Simulation summary

Cs₄SrCdTe₄ in I222, #23 was studied in r2SCAN+rVV10, where its bulk modulus equals 15 GPa.
CaMgMnN2 in P-3m1 was studied in r²SCAN, where its bulk modulus equals 113 GPa.
Mg3SbN in P-3m1 was studied in r²SCAN, where its bulk modulus equals 77 GPa.
Ti4FeC5 in I4/m was studied in r²SCAN, where its bulk modulus equals 252 GPa.
Within r2SCAN+U, La8Ti5ReO24 in R-3 is found to have a bulk modulus of 165 GPa.
Within r2SCAN+D4, TiIBr in P3m1, #156 is found to have a bulk modulus of 16 GPa.
Bi₄IrO₉ in P1, #1 was studied in r²SCAN, where its bulk modulus equals 77 GPa.
NbFe₄Ru₂Al₅ in P2/m, #10 was studied in r²SCAN, where its bulk modulus equals 155 GPa.
FeRhSb in F4̄3m, #216 was studied in r²SCAN, where its bulk modulus equals 142 GPa.
MnFeIn₂O₆ in Pnma, #62 was studied in r2SCAN+U, where its bulk modulus equals 185 GPa.
Within r2SCAN+U, Mn₂HfWO₆ in P1, #1 is found to have a bulk modulus of 160 GPa.
Within r2SCAN+rVV10, Y5Bi3 in P63/mcm is found to have a bulk modulus of 64 GPa.
Within r2SCAN+rVV10, RbKS2 in P-62m is found to have a bulk modulus of 21 GPa.
PbMg₂O₄ in Fd3̄m, #227 was studied in r²SCAN, where its bulk modulus equals 142 GPa.
Within r2SCAN+rVV10, CsCuS in Cmcm is found to have a bulk modulus of 20 GPa.
AgInSn₂As₄ in I4̄, #82 was studied in r2SCAN+rVV10, where its bulk modulus equals 60 GPa.
MgSe in I4̄3d, #220 was studied in r²SCAN, where its bulk modulus equals 51 GPa. Experiment gives MgSe (Fm-3m) a bulk modulus of 62.8 GPa (powder, energy-dispersive X-ray diffraction under pressure).
Within r2SCAN+U, ZnW₂O₆ in Pmn2₁, #31 is found to have a bulk modulus of 159 GPa.
PbSn₆GeS₈ in R3, #146 (non-spin-polarized) was studied in r2SCAN+rVV10, where its bulk modulus equals 24 GPa.
Within r²SCAN, HfCo₃B₂ in R3̄m, #166 is found to have a bulk modulus of 272 GPa.
Within r²SCAN, Fe₂GeSi in P2₁, #4 is found to have a bulk modulus of 156 GPa.
Within r2SCAN+rVV10, Cd₃SeS₂ in Cc, #9 is found to have a bulk modulus of 60 GPa.
Within r²SCAN, CoNiSi₄ in P4/mmm, #123 is found to have a bulk modulus of 189 GPa.
BaGe(BO3)2 in R-3c was studied in r2SCAN+rVV10, where its bulk modulus equals 126 GPa.